DFT results

Compound; Space group; Theory; Volume per atom [Å³/atom]; expt.
barium phosphide (Ba5P4); Cmce; DFT-r2SCAN; 32.9; Ba5P4 (Pnma): volume 32.10 Å³/atom (diffraction)
NbMo6; R-3m; PET-OMat-S (machine-learned potential); 16.1; -
sodium lithium zirconium oxide (Na2Li2ZrO4); C2/m; MACE-MPA-0 (machine-learned potential); 12.6; -
rubidium scandium chloride (RbSc2Cl7); Cmmm; PET-MAD-S 1.6 (machine-learned potential); 26.5; -